Computed values

[PBE] AuNi₃ (space group R3̄m, rhombohedral), cell parameters taken from AuCu₃: calculated band-gap energy = 0.00 eV
[GW (G0W0 from PBE)] AgLiClBr (space group P3m1, trigonal), biaxially strained by +3% in the (101̄0) plane: calculated band-gap energy = 3.90 eV
[HSE06@PBE] KHP₂O₆ (space group R32, rhombohedral): calculated band-gap energy = 2.00 eV
[PBEsol] Nb7Pt6 (space group R-3m), on the lattice of Nb7Ni6: calculated band-gap energy = 0.00 eV
[PBEsol] Zn₅S₃SeTe (space group Imm2, orthorhombic): calculated band-gap energy = 1.08 eV
[PBE] MnCo₂ (space group P3̄m1, trigonal), ε = +2% along [11̄00], all other strain components zero: calculated band-gap energy = 0.00 eV
[optB86b-vdW] Ga₅BAs₆ (space group P3m1, trigonal), +3% biaxial strain parallel to (101̄0), zero out-of-plane strain: calculated band-gap energy = 0.00 eV
[HSE06@PBE] ZnSnTe2 (space group P-6m2): calculated band-gap energy = 0.54 eV
[PBEsol] IrRu (space group R3̄m, rhombohedral), cell parameters taken from IrCo: calculated band-gap energy = 0.00 eV
[HSE06@PBE] Mg₄STe₃ (space group P4̄m2, tetragonal), biaxially strained by +1.5% in the (001) plane: calculated band-gap energy = 2.90 eV
[LDA] WMo₃S₈ (space group P6̄m2, hexagonal): calculated band-gap energy = 0.70 eV
[r2SCAN] HfTaSi2O8 (space group C2/m), -2.25% biaxial strain in the (100) plane, other dimensions held: calculated band-gap energy = 0.00 eV
[PBEsol] HfTi₃AlN₃ (space group P6̄m2, hexagonal): calculated band-gap energy = 0.00 eV
[HSE06@PBE] Mg3F2Br4 (space group I4/mmm): calculated band-gap energy = 4.48 eV
[PBE] WCo2Al (space group P4/mmm): calculated band-gap energy = 0.00 eV
[rev-vdW-DF2] SnWMoSe₆ (space group P3m1, trigonal): calculated band-gap energy = 0.00 eV
[revPBE] TiTaCo₃Al₃ (space group Pmm2, orthorhombic): calculated band-gap energy = 0.00 eV
[r2SCAN0] Ba2TiPbO6 (space group Fm-3m): calculated band-gap energy = 3.62 eV
[HSE06@PBE] InAlO₃ (space group R3m, rhombohedral): calculated band-gap energy = 2.01 eV
[HSE06@PBE] SbNbC2, sheet, -2.4% uniaxial strain in its plane, at right angles to a shortest lattice vector: calculated band-gap energy = 1.25 eV
[LDA] Sn₄S₂SeTe (space group Pm, monoclinic): calculated band-gap energy = 0.41 eV
[PBEsol] OsPt2 (space group Immm): calculated band-gap energy = 0.00 eV
[r2SCAN+rVV10] In₃PAs₂ (space group C222, orthorhombic): calculated band-gap energy = 0.35 eV [experimental value: In3PAs2 (alloy, F-43m): band gap = 0.7 eV (0 K, transmission edge and photoluminescence)]
[r2SCAN] HfZr₃O₈ (space group P4̄m2, tetragonal): calculated band-gap energy = 4.67 eV